Computed values

Ca4PI5 (No. 12) / hybrid DFT (HSE06) / theoretical minimum direct band gap: 3.059 eV / reciprocal of the direction-averaged inverse hole effective mass: 0.854 m_0 / modulus of rigidity (Hill average): 11.92 GPa / Young's modulus E in the Hill approximation: 29.25 GPa / Poisson's ratio (Voigt–Reuss–Hill average): 0.226 / aggregate compressional wave velocity VP: 2.997 km s⁻¹
Y3Sc2InN6 (No. 156) / hybrid DFT (HSE06) / theoretical minimum direct band gap: 2.017 eV
MgMoN2 (P63/mmc), -1% uniaxial strain along [0001] / AM05 / theoretical minimum direct band gap: 1.611 eV
CaMg2Sb2 (P-3m1) / HSE06@PBE / theoretical minimum direct band gap: 1.985 eV
CaB2ZrO6 (No. 167) / HISS+SOC / theoretical minimum direct band gap: 7.381 eV / reciprocal of the direction-averaged inverse hole effective mass: 2.375 m_0
MgCdSi2P4 (No. 82), +2.4% biaxial strain in the (001) plane, other dimensions held / HISS / theoretical minimum direct band gap: 2.343 eV / strain energy per atom: 14.07 meV atom⁻¹ / average in-plane stress (tensile positive): 4.299 GPa
Rb2ZnO2 (No. 139) / DD-r2SCANH / theoretical minimum direct band gap: 5.020 eV
Ga3BAs4 (No. 160) / DFT (PBEsol) (remark: doubtful: the gap is so narrow that the bands may be crossed or inverted) / theoretical minimum direct band gap: 0.024 eV
InAl2P2As (No. 119) / HSEsol / theoretical minimum direct band gap: 2.420 eV
Li2In2STe3 (No. 5) / hybrid DFT (HSE06) / theoretical minimum direct band gap: 2.242 eV / reciprocal of the direction-averaged inverse hole effective mass: 0.410 m_0
Be2Zn4S5Se (No. 156) / DFT (PBEsol) / theoretical minimum direct band gap: 1.919 eV
Mg2Hg2SSe3 (P3m1), on the lattice of Cd2Hg2SSe3 / vdW-DF3-opt1 (remark: doubtful: the gap is so narrow that the bands may be crossed or inverted) / theoretical minimum direct band gap: 0.021 eV
Pb4SSe2Te (No. 123), +1% biaxial strain in the (001) plane, other dimensions held / hybrid DFT (HSE06) / theoretical minimum direct band gap: 0.644 eV
InGa3AlN5 (No. 160) / HISS / theoretical minimum direct band gap: 2.859 eV
Ga3BP3Sb (No. 38), on the lattice of Al3BP3Sb / DFT (r2SCAN) / theoretical minimum direct band gap: 1.074 eV
SrCdAsI (No. 166), -1% biaxial strain in the (0001) plane / TASK / theoretical minimum direct band gap: 1.644 eV
MgGa2SiN4 (No. 121), at 3 GPa / DD-r2SCANH / theoretical minimum direct band gap: 5.253 eV
HfSn2S6 (No. 162) / HSE06+D3(BJ) / theoretical minimum direct band gap: 1.765 eV
Na2PdClBr3 (No. 38) / evGW@r2SCAN / theoretical minimum direct band gap: 3.865 eV
CsKMg2Sb2 (No. 99) / ωB97X / theoretical minimum direct band gap: 5.512 eV
CsKCa2Sb2 (No. 99) / hybrid DFT (HSE06) / theoretical minimum direct band gap: 2.146 eV
KAuH2 (No. 71) / DFT (r2SCAN) / theoretical minimum direct band gap: 1.580 eV
MgIn2S4 (magnesium thioindate) (No. 111) / hybrid DFT (HSE06) / theoretical minimum direct band gap: 2.780 eV
Zn2SiO4 (zinc orthosilicate) (No. 121) / HSEsol / theoretical minimum direct band gap: 5.027 eV; vs measured: Zn2SiO4 (willemite, R-3): band gap 5.4 eV
Rb3AsSe4 (I-43m) / DFT (PBEsol) / theoretical minimum direct band gap: 1.250 eV
MgBePb2P4 (No. 82) / DFT (LDA) / theoretical minimum direct band gap: 0.196 eV
AlN (Fm-3m), -3% biaxial strain in the (110) plane, other dimensions held / B1WC / theoretical minimum direct band gap: 7.884 eV; vs measured: AlN (F-43m): smallest direct gap 5.93 eV (film, spectroscopic ellipsometry)
LuAuO2 (No. 194) / hybrid DFT (HSE06) / theoretical minimum direct band gap: 3.579 eV / modulus of rigidity (Hill average): 36.37 GPa / Young's modulus E in the Hill approximation: 99.79 GPa / C11: 189.4 GPa / C12: 64.62 GPa / C13: 99.27 GPa
BiSbSe3 (No. 160), at 3 GPa / HSE06+D3(BJ) (remark: doubtful: the gap is so narrow that the bands may be crossed or inverted) / theoretical minimum direct band gap: 0.075 eV
Ge2P2Te5 (No. 164) / sX-LDA / theoretical minimum direct band gap: 0.392 eV
half-Heusler ZrNiGe (F-43m), -1.5% biaxial strain in the (001) plane / GW (G0W0 from HSE06) / theoretical minimum direct band gap: 1.889 eV
InSbS3 (No. 36), -2.4% uniaxial strain along [010] / HSE06+D3(BJ) / theoretical minimum direct band gap: 1.747 eV / strain energy per atom: 2.214 meV atom⁻¹ / uniaxial stress (tension positive): -1.369 GPa